{"formula": "alpha-CdSO₄", "case": "(100) slab, 13.1 Å slab", "xc": "r2SCAN+D4", "electron affinity (EA) [eV]": 4.58}
{"formula": "wurtzite SnC", "case": "(112̄0) slab, hydrogen-terminated film, 3.5 Å thick", "xc": "PBE0@PBE", "electron affinity (EA) [eV]": 1.00}
{"formula": "HfPtS2Se2", "sg": "Pm", "case": "sheet, 1 layer", "xc": "DFT-LDA", "remark": "doubtful", "electron affinity (EA) [eV]": 5.02}
{"formula": "MgTa2O6", "sg": "P42/mnm", "case": "(001) surface, 9.2 Å film", "xc": "DFT (PBE)", "electron affinity (EA) [eV]": 4.80}
{"formula": "2H-MoTe₂", "case": "two-dimensional crystal, thickness 1 layer", "experiment": "MoTe2 (P63/mmc): electron affinity = 4.14 eV (film, 5.6 nm, UPS valence edge combined with the Tauc gap)", "xc": "HSE06@PBE", "electron affinity (EA) [eV]": 3.33}
{"formula": "zinc-blende MgSe", "sg": "F-43m", "case": "(110) surface, 6.3 Å film", "xc": "PBE+D3(BJ)+SOC", "electron affinity (EA) [eV]": 3.29}
{"formula": "AsPTe₃", "sg": "C2/m, #12", "case": "two-dimensional crystal, thickness 1 layer", "xc": "r2SCAN+D3(BJ)", "electron affinity (EA) [eV]": 4.07}
{"formula": "indium scandium nitride InScN₂", "sg": "P3m1, #156", "case": "(112̄0) slab, 7.1 Å slab", "xc": "DFT (PBEsol)", "electron affinity (EA) [eV]": 3.30}